Simulation summary

## Mg4Mo2O9 (P-3c1)
HSE06 results
calculated minimum direct band gap: 1.52 eV
density: 4.61 g/cm³

## monoclinic Ba2UO2(PO4)2 (C2/m, monoclinic)
HSE06 results
calculated minimum direct band gap: 4.25 eV

## monoclinic Ag(C4H6N2S)(NO3) (P21, monoclinic)
HSE06 results
calculated minimum direct band gap: 3.87 eV
calculated energy gap including spin-orbit interaction: 3.81 eV

## wurtzite GaN
HSE06+D3 results
calculated minimum direct band gap: 3.37 eV
calculated energy gap including spin-orbit interaction: 3.37 eV
density: 6.25 g/cm³
energy above the lowest-energy combination of other phases: -633 meV atom⁻¹
measured: band gap = 3.34 eV, band gap = 3.39 eV (2H, direct), density = 6.15 g/cm³ (298 K)

## K4ThO4 (C2/m)
HSE06 results
calculated minimum direct band gap: 2.82 eV
calculated energy gap including spin-orbit interaction: 2.55 eV

## orthorhombic SrV10O15 (Cmce, orthorhombic)
r²SCAN+U results
calculated minimum direct band gap: 0.86 eV
calculated energy gap including spin-orbit interaction: 0.84 eV

## ZnAs (Pbca)
HSE06 results
calculated minimum direct band gap: 1.38 eV
calculated energy gap including spin-orbit interaction: 0.91 eV
measured: band gap = 0.9 eV (diffuse reflectance)

## tetragonal Al2GeS (I-42d, tetragonal)
HSE06 results
calculated minimum direct band gap: 2.13 eV
calculated energy gap including spin-orbit interaction: 1.75 eV

## monoclinic Ba2PbTeO6 (C2/m, monoclinic)
HSE06 results
calculated minimum direct band gap: 4.09 eV
calculated energy gap including spin-orbit interaction: 2.92 eV
density: 7.23 g/cm³
energy above the lowest-energy combination of other phases: -8 meV atom⁻¹

## orthorhombic SrHfO3 (Pnma, orthorhombic)
HSE06 results
calculated minimum direct band gap: 5.88 eV
measured: SrHfO3 (Pnma): band gap = 6.1 eV (film, spectroscopic ellipsometry)

## orthorhombic K2Cu2SnTe4 (Fmm2, orthorhombic)
HSE06 results
calculated minimum direct band gap: 0.85 eV
calculated energy gap including spin-orbit interaction: 0.69 eV

## tetragonal Al2GeTe (I-42d, tetragonal)
HSE06 results
calculated minimum direct band gap: 1.63 eV
calculated energy gap including spin-orbit interaction: 1.46 eV

## perovskite TbCrO3
HSE06 results
remark: 4f levels left out
calculated minimum direct band gap: 4.50 eV
measured: optical gap = 3.27 eV (from a Tauc plot for a direct gap, at an unstated temperature, by diffuse reflectance, on a powder)

## tetragonal Ag2CuSbSe4 (I-4, tetragonal)
HSE06 results
calculated minimum direct band gap: 0.28 eV
calculated energy gap including spin-orbit interaction: 0.22 eV

## tetragonal SrAg2GeSe4 (I-4, tetragonal)
HSE06 results
calculated minimum direct band gap: 1.74 eV
calculated energy gap including spin-orbit interaction: 1.61 eV
density: 4.88 g/cm³
energy above the lowest-energy combination of other phases: 86 meV atom⁻¹

## tetragonal ordered Mg0.25Cd0.25Zn0.5Te (I-42m, tetragonal)
HSE06 results
calculated minimum direct band gap: 2.21 eV
calculated energy gap including spin-orbit interaction: 1.91 eV